GGA-PBE predicts that ordered Si0.5Ge0.5 (space group P-6m2) (+2% uniaxial strain along [11-20]) (remark: doubtful: the gap is so narrow that the bands may be crossed or inverted) has a calculated smallest direct gap of 0.288 eV.
Experiment gives NaBiS2 (alloy, Fm-3m) a band gap of 1.4 eV (nanostructure, optical absorption). GW (G0W0 from PBE) predicts that NaBiS2 (space group R-3m) (+1.6% biaxial strain in the (0001) plane) has a calculated smallest direct gap of 2.183 eV.